1. fluorite-type PtSn₂, shear strain of +6.75% between the [110] and [001] directions: BEEF-vdW electronic density of states near the Fermi level (within about 0.2 eV) 0.403 states/eV per atom, Fermi velocity averaged over the Fermi surface 8.362 10⁵ m/s, strain-induced change in total energy 8.059 meV atom⁻¹, shear stress 1.408 GPa
2. MnPtSe₄ (space group #12): r2SCAN+rVV10 V/N 21.2 Å³/atom
3. Hf₆Bi₂As (space group #189): rev-vdW-DF2 calculated VBM–CBM gap 0.00 eV
4. wurtzite-stannite Cu₂ZnGeS₄ (space group #31): HSEsol calculated lowest direct bandgap 1.747 eV [observed: smallest direct gap = 2.38 eV (300 K, electrolyte electroreflectance)]
5. ordered Mg₀.₂Cd₀.₄Hg₀.₄Te (space group #160): r2SCAN meta-GGA calculated lowest direct bandgap 0.428 eV
6. Ba₂SrTlO (space group #123): HSE06 hybrid DFT formation energy -1.27 eV atom⁻¹
7. Cd₆Cu (space group #148): r2SCAN meta-GGA V/N 20.6 Å³/atom
8. TaV₂ (space group #65), [100] axis strained uniaxially by -0.8%: r2SCAN meta-GGA electronic density of states near the Fermi level (within about 0.2 eV) 1.493 states/eV per atom, strain-induced change in total energy 0.297 meV atom⁻¹, longitudinal stress in uniaxial tension (+) or compression (−) -1.063 GPa
9. Pb₂TiO₄ (space group #139): DFT (PBEsol) V/N 13.8 Å³/atom
10. TaRhCoPt (space group #47), [001] axis strained uniaxially by +1%: DFT (PBEsol) orbital magnetic moment of the most magnetic element 0.001 μ_B, strain-induced change in total energy 1.219 meV atom⁻¹, longitudinal stress in uniaxial tension (+) or compression (−) 2.941 GPa
11. CrPt (space group #123), uniaxial strain ∥ [001]: -3%, transverse dimensions constant: PBEsol+DMFT calculated VBM–CBM gap 0.00 eV
12. CaNaAuGeS₄ (space group #5), -4.5% biaxial (010) strain at constant perpendicular cell length: HSE06 hybrid DFT avg. NN distance rNN 2.345 angstrom, distance from calcium to the closest atom in its first coordination shell 2.853 angstrom, longest Ca–X distance (X = first-shell neighbor) 3.583 angstrom
13. Ca₃NiMnO₆ (space group #167), -1.2% biaxial strain parallel to (11-20): r2SCAN meta-GGA (remark: not the ground state) c 10.38 angstrom, volumetric mass density 4.408 g/cm3, avg. NN distance rNN 2.036 angstrom, distance from nickel to the closest atom in its first coordination shell 2.101 angstrom, longest Ni–X distance (X = first-shell neighbor) 2.118 angstrom, strain component in the direction normal to (11-20) 0.810 % [observed: unstrained Ca3NiMnO6 (K4CdCl6 type, R-3c): a = 9.096, c = 10.567 Å]
14. BaAuP (space group P-6m2): DFT (PBEsol) electronic density of states near the Fermi level (within about 0.2 eV) 0.157 states/eV per atom
15. CoAg₂CuIn₂ (space group #156): PET-OMat-S (machine-learned potential) formation energy 0.15 eV atom⁻¹
16. Pd₂CuIn (space group #123), -2% biaxial strain parallel to (110): DFT (PBEsol) electronic density of states near the Fermi level (within about 0.2 eV) 0.202 states/eV per atom, Fermi velocity averaged over the Fermi surface 6.586 10⁵ m/s, strain-induced change in total energy 9.919 meV atom⁻¹, half-trace of the in-plane stress tensor (compression negative) -5.262 GPa
17. CBr4N2S3 (space group Pna21), at 3 GPa: r2SCAN+D3(BJ) V/N 20.5 Å³/atom
18. Mn2Ni9Sb (space group P4/mmm): SevenNet-0 (machine-learned potential) C44 64.41 GPa, isotropic Poisson ratio (VRH) 0.363, polycrystalline longitudinal sound velocity 5.168 km/s, shear sound speed (polycrystalline) 2.397 km/s, θD from elastic constants 352.9 K
19. MnFe (space group #221): r2SCAN+rVV10 electronic density of states near the Fermi level (within about 0.2 eV) 0.991 states/eV per atom, Fermi velocity averaged over the Fermi surface 3.863 10⁵ m/s, spin polarisation near the Fermi level 40.97 %, highest spin magnetic moment among all atomic sites 2.180 μ_B
20. Ca2InBi5 (space group I4/mmm): r2SCAN meta-GGA (remark: without LO-TO splitting) highest phonon wavenumber at q = 0 (without LO–TO splitting) 141 cm⁻¹
21. C10H6Se2 (space group P-1), at 0.5 GPa: r2SCAN+D3(BJ)-ATM electron band mass 1.33 m₀
22. La2MnAlO6 (space group P4/mmm): DFT (PBEsol) (remark: doubtful) lowest optical phonon frequency at Γ (imaginary shown as negative) -101.7 cm⁻¹
23. Sc₈BiSbTe₆ (space group #42), uniaxial strain ∥ [010]: +2%, transverse dimensions constant: HSE06 hybrid DFT calculated VBM–CBM gap 0.00 eV
24. Nb₂RuCo₃ (space group #166): r2SCAN meta-GGA V/N 13.2 Å³/atom
25. C12H6Se6 (space group C2/c), at 6 GPa: rVV10 (remark: without LO-TO splitting) highest phonon wavenumber at q = 0 (without LO–TO splitting) 3186 cm⁻¹
26. Mn₂Co₅Pt (space group #99): MS-PBEl (remark: doubtful: it includes the strain energy of another functional's geometry) formation energy -0.13 eV atom⁻¹
27. Ti4CoHg3 (space group P4/mmm): DFT-LDA net magnetization 0.00 μ_B/atom
28. Ga₂BNP₂ (space group #8): r2SCAN meta-GGA a-axis lattice constant 11.24 angstrom, b-axis length 3.408 angstrom, c 4.889 angstrom, volumetric mass density 4.417 g/cm3, avg. NN distance rNN 1.866 angstrom, conventional-cell β 114.8 °
29. Ta₂BSe₂ (space group #166): rev-vdW-DF2 electronic density of states near the Fermi level (within about 0.2 eV) 0.358 states/eV per atom
30. TiNi₅ (space group #216): HSE06 hybrid DFT formation energy -0.08 eV atom⁻¹
31. WSe2 (space group P-6m2), -1.5% biaxial strain in the (0001) plane: HSE06+D3 calculated VBM–CBM gap 1.67 eV [observed: unstrained WSe2 (2H): band gap = 1.2 eV (indirect, bulk)]
32. ScTiFe₂ (space group #123): OFR2 V/N 13.5 Å³/atom